compound; space group; system; functional; cell volume per atom [Å3/atom]; experiment
cubic NTi₃Tl; No. 221; -; GGA-PBE; 14.9; -
monoclinic Ge₂O₈SiZr; No. 5; -; GGA-PBE; 18.0; -
BaTiO3; Amm2; +1% biaxial strain in the (001) plane; DFT-LDA; 12.6; unstrained BaTiO3 (Amm2): volume 12.87 Å³/atom (diffraction)
tetragonal O₅SnW; No. 107; -; MACE-MPA-0 (machine-learned potential); 19.4; -